ScGa5(BO3)6 (space group P-3, trigonal) was studied in r2SCAN meta-GGA, where its formation energy equals -2.50 eV per atom.
CaSiN2 (space group P212121, orthorhombic) was studied in an estimate of Ce³⁺'s light (r²SCAN+U ΔSCF and a learned potential's force constants, scaled to measurement), where its estimated energy of Ce³⁺'s 5d-4f emission equals 2.52 eV.
Ce3C2N (space group P-3m1, trigonal) was studied in r2SCAN meta-GGA, where its density equals 7.40 g/cm³, its cohesive energy equals 6.02 eV/atom and its states at Fermi level equals 0.805 per eV per atom.
Within r2SCAN meta-GGA, Cr3Se5 (space group P2/m) is found to have a bulk modulus of 59 GPa.
Within r²SCAN+rVV10, TlGaI4 (thallium gallium iodide) (space group P21/c, monoclinic) is found to have a net magnetic moment of 0.00 μB per atom.
Within r2SCAN meta-GGA, the (01-18) facet of Ni-Cu-Al compound Ni2Cu3Al3 (space group R-3m, rhombohedral) is found to have an adsorption energy of whole H2 in r2SCAN of -0.12 eV.
Within r2SCAN meta-GGA, the Ta-Ni compound TaNi5 (space group Cmmm, orthorhombic) is found to have a volume of 11.5 Å³ per atom.
Within r2SCAN meta-GGA, In3Ga5O12 (space group Ia-3d) is found to have an electronic permittivity by r2SCAN of 4.19.
Within r2SCAN meta-GGA, Be4TeSe3 (space group I-42m) is found to have a bulk modulus of 73 GPa.
Within LAK, Sc2TiN3 (scandium titanium nitride) (space group P4/nmm, tetragonal) is found to have a formation energy of -1.95 eV per atom.
a (1 0 -2)-oriented BaSi2O5 surface (space group P21/c, monoclinic) was studied in r2SCAN meta-GGA, where its surface energy equals 0.86 J/m².
beta-As2Te3 (space group R-3m, rhombohedral) was studied in r²SCAN+rVV10, where its shear modulus equals 23 GPa and its Young's modulus equals 55 GPa.
Within r2SCAN meta-GGA, Sr3Al3Ge2SbO14 (space group P321, trigonal) is found to have a shear modulus of 52 GPa and a Young's modulus of 134 GPa.
Within r²SCAN+rVV10, a (0 0 1)-oriented NaGaAlAsTe2 surface (space group Pmm2, orthorhombic) is found to have a surface energy of 0.28 J/m².
The (2 0 -3) facet of Cu-Au-In compound CuAu5In (space group P21/m, monoclinic) was studied in r2SCAN meta-GGA (remark: perhaps lowered by a distortion), where its surface energy equals 0.78 J/m².
Y16Ni15PoO56 (space group R-3m) was studied in r²SCAN+U, where its formation energy equals -2.23 eV per atom.